ZrSnF₆ in Fm3̄m; hybrid DFT (HSE06); calculated band gap: 5.57 eV
Tl₂HgSnTe₄ in I4̄2m; hybrid DFT (HSE06); calculated band gap: 0.48 eV
CaCd₂ in Fd3̄m; DFT (r2SCAN); calculated band gap: 0.00 eV
La₃BBi in Pm3̄m; DFT (r2SCAN); calculated band gap: 0.00 eV
ThReN3 in R-3c; r2SCAN+rVV10; calculated band gap: 0.00 eV
Li₂BaGeSe₄ in I4̄2m; hybrid DFT (HSE06); calculated band gap: 2.27 eV [measured: band gap 2.4 eV (tetragonal)]
γ-GaSe; hybrid DFT (HSE06); calculated band gap: 1.99 eV [measured: band gap 2.0 eV]
PbCd5Ti7O20 in P1; DFT (LDA); calculated band gap: 1.89 eV
SrGeSeS in P2₁; r2SCAN+rVV10; calculated band gap: 1.60 eV
TiBr₂Cl₄ in P1; hybrid DFT (HSE06); calculated band gap: 2.29 eV
AgHoTe₂ in P4̄2₁m; hybrid DFT (HSE06) (remark: 4f levels left out); calculated band gap: 1.40 eV
NaSb(PO₄)₂ in C2/m; DFT (r2SCAN); calculated band gap: 3.42 eV
Na₂SrZrF₈ in I422; DFT (r2SCAN); calculated band gap: 6.74 eV
Ra₂SrI₆ in Immm; DD-r2SCANH with spin-orbit coupling; calculated band gap: 5.48 eV
NaF in P4₂/m; r2SCAN+rVV10; calculated band gap: 6.31 eV [measured: NaF (Fm-3m): band gap 11.5 eV (approximate value)]
ThCoBi in F4̄3m; hybrid DFT (HSE06); calculated band gap: 1.08 eV
LiAsTe₂ in R3̄m; DFT (r2SCAN); calculated band gap: 1.01 eV
XeCl₂ in P4₂/mnm; r2SCAN+D3; calculated band gap: 3.13 eV
CsAu₂F₇ in P1; DFT (r2SCAN); calculated band gap: 2.32 eV
BaLaAgCl6 in P3; hybrid DFT (HSE06); calculated band gap: 5.30 eV
MnCl₃ in P3₁; hybrid DFT (HSE06); calculated band gap: 1.61 eV
AlO(OH) in Pmn2₁; DFT (PBEsol); calculated band gap: 5.93 eV
Tl₄Sn₂SiO₃(PO₄)₂ in P2₁; hybrid DFT (HSE06); calculated band gap: 3.19 eV
Cs3BP2 in C2/c; DD-r2SCANH with spin-orbit coupling; calculated band gap: 3.24 eV
NaCaTi₂SiO₆(PO₄) in C2; GW (G0W0@r2SCAN); calculated band gap: 5.37 eV
LiGeBr₃ in Pna2₁; hybrid DFT (HSE06); calculated band gap: 3.65 eV
Pt₂As₃P in R3̄; hybrid DFT (HSE06); calculated band gap: 0.74 eV
K₂SiSb₂ in Ibam; r2SCAN+rVV10; calculated band gap: 0.75 eV
Tl₂NiSiS₄ in I4/mcm; hybrid DFT (HSE06); calculated band gap: 0.96 eV
NiSi₅P₄ in I4̄; hybrid DFT (HSE06); calculated band gap: 0.75 eV
Al₂SnO₄ in Ama2; hybrid DFT (HSE06); calculated band gap: 4.68 eV
KNaB₁₀C₂ in I4mm; DFT (r2SCAN); calculated band gap: 1.25 eV